compound	space group	case	functional	remark	cell volume per atom [Å³ per atom]	experimental value
Sr<sub>2</sub>SnS<sub>4</sub>	No. 40	+2% uniaxial strain parallel to [100]	PET-OMAD-S (machine-learned potential)	-	26	unstrained Sr2SnS4 (Ama2): volume = 26.61 Å³/atom (diffraction)
2H-PbI<sub>2</sub>	-	biaxial ε<sub>∥</sub> = -3.6%, (0001) plane	PBEsol+D3(BJ)	-	37	unstrained PbI2 (P-3m1): volume = 41.79 Å³/atom (diffraction)
KHgSb	No. 194	-	revPBE	-	38	-
Ba<sub>3</sub>Mo<sub>2</sub>O<sub>7</sub>	No. 139	biaxial ε<sub>∥</sub> = -3%, (110) plane	vdW-DF-cx	-	14	-
CaIn<sub>2</sub>Sn	No. 123	-	r²SCAN	-	26	-
AgCuS	Cmcm	-	DFT-LDA	-	17	volume = 18.00 Å³/atom (diffraction)
Au<sub>3</sub>Sn	No. 225	-	GGA-PBEsol	-	19	-
HfZrTi2O8	I-4m2	-	GGA-PBEsol	-	12	-
Al<sub>2</sub>B<sub>3</sub>Sb<sub>5</sub>	No. 160	-	GGA-PBEsol	-	22	-
InGaS<sub>2</sub>	No. 160	biaxial ε<sub>∥</sub> = +1%, (0001) plane	DFT-LDA	-	23	-
Zr2Si4C5	R-3m	-	rVV10	-	12	-
Ca3PbF8	Cmmm	+1.5% biaxial strain in the (001) plane	GGA-PBEsol	-	15	-
Cu<sub>3</sub>GaN	No. 221	-	r²SCAN	-	12	-
monoclinic WP<sub>2</sub>	-	+1.6% uniaxial strain parallel to [010]	rev-vdW-DF2	-	15	unstrained WP2 (C2/m): volume = 14.60 Å³/atom (diffraction)
wurtzite MgTe	-	biaxial ε<sub>∥</sub> = +1.5%, (10-10) plane	GGA-PBE	-	35	unstrained MgTe (P63mc): volume = 33.00 Å³/atom (diffraction)
Li<sub>6</sub>NBr<sub>3</sub>	No. 225	at 4 GPa	SevenNet-0 (machine-learned potential)	-	16	Li6NBr3 (Fm-3m) at ambient pressure: volume = 17.59 Å³/atom (diffraction)
MgNiFe4O8	R3m	-1.6% biaxial strain in the (0001) plane	r²SCAN	not the ground state	10	-
Sn<sub>5</sub>SSe<sub>2</sub>Te<sub>2</sub>	No. 44	biaxial ε<sub>∥</sub> = +1%, (100) plane	PET-OMat-S (machine-learned potential)	-	30	-
γ-CuBr	No. 216	+2% uniaxial strain parallel to [111]	GGA-PBEsol	-	22	unstrained CuBr (F-43m): volume = 23.09 Å³/atom (diffraction)
InGaSe<sub>3</sub>	No. 194	-	MACE-MPA-0 (machine-learned potential)	-	26	-
RuW<sub>2</sub>NbO<sub>8</sub>	No. 65	at 9 GPa	GGA-PBEsol	-	11	-
LaIn<sub>3</sub>	No. 221	-	RPBE	-	28	-
Hg<sub>5</sub>S<sub>3</sub>SeTe	No. 44	-	Stillinger-Weber (force field)	-	27	-
rutile (TiO<sub>2</sub>)	-	-	LDA+U	-	11	volume = 10.41 Å³/atom (diffraction)
Cs<sub>2</sub>LiInCl<sub>6</sub>	No. 225	-	PET-OMAD-S+D3(BJ) (machine-learned potential)	-	25	Cs2LiInCl6 (R-3m): volume = 28.02 Å³/atom (diffraction)
CrW2CN2	Amm2	-	PET-OMat-S (machine-learned potential)	-	10	-
GeSi8C3	Cm	+1% uniaxial strain along [001]	PET-MAD-S 1.6 (machine-learned potential)	-	16	-
YSc<sub>2</sub>Ga<sub>2</sub>N<sub>5</sub>	No. 44	-	DFT-LDA	-	11	-
Ba<sub>2</sub>Au<sub>3</sub>Sb<sub>3</sub>O<sub>8</sub>	No. 155	at 2.5 GPa	MACE-MPA-0 (machine-learned potential)	-	16	-
ZnGa2S4	I-42m	-	MACE-MPA-0+D3(BJ) (machine-learned potential)	-	21	-
tetragonal rutile SnO<sub>2</sub>	-	-	rigid-ion Morse (force field)	-	12	volume = 11.92 Å³/atom (diffraction)
BiAsSe<sub>4</sub>	No. 88	-	SevenNet-l3i5 (machine-learned potential)	-	27	-